Calculated properties

- ordered Si₀.₅Ge₀.₅ (P6̄m2, No. 187), -1.5% biaxial strain parallel to (101̄0): AM05 (remark: doubtful: the gap is so narrow that the bands may be crossed or inverted) theoretical band gap 0.1 eV; vs observed: Si0.5Ge0.5 (alloy, amorphous): optical gap 1.43 eV (film, hydrogenated a-Si,Ge:H, about 50 at.% Ge, magnetron sputtered, Tauc plot)
- AlAsPSb (Pmn2₁, No. 31): PET-OMat-S (machine-learned potential) formation energy -0.1 eV per atom
- ordered Sn₀.₂₅Si₀.₇₅O₂ (Immm, No. 71): LDA hole mass (harmonic mean over directions) 1.370 m_e
- Au2In3Sn (R3m): PBE theoretical band gap 0.0 eV
- 4H-CSi, [0001] axis strained uniaxially by -3%: r²SCAN theoretical smallest direct gap 3.784 eV; vs observed: unstrained CSi (3C, F-43m): smallest direct gap 5.8 eV (X5v-X1c critical point transition, assigned with band calculation, reflectivity)
- Be₁₅Ni₈V₆ (Fm3̄m, No. 225): PBE largest spin moment on one atom 0.000 μB
- rock-salt LaN (Fm-3m): PBE formation energy -1.3 eV per atom; vs observed: formation enthalpy -72 kcal/mol, or -1.56 eV/atom (298 K)
- CLi (Immm, No. 71), +2.4% biaxial strain parallel to (001): PBEsol volume 12 Å³ per atom; vs observed: unstrained CLi (Immm): volume 11.99 Å³/atom (diffraction)
- ordered Sn₀.₅Ge₀.₅S₁.₅Se₀.₅ (P1, No. 1): optB86b-vdW (remark: doubtful) hole mass (harmonic mean over directions) 0.981 m_e
- hexagonal CdH₂O₂, -1% biaxial strain parallel to (0001): PBE+D3(BJ) theoretical band gap 1.7 eV; vs observed: CdH2O2 (P-3m1): band gap 4.45 eV (nanostructure, 40 nm, optical absorption)
- In₂S₃, sheet, constrained to the Sb₂S₃ lattice: PBEsol electron effective mass 0.27 electron masses
- GaHO₂, sheet, constrained to the AuHO₂ lattice: PET-OMAD-S (machine-learned potential) (remark: without LO-TO splitting) highest zone-center phonon 1374 cm⁻¹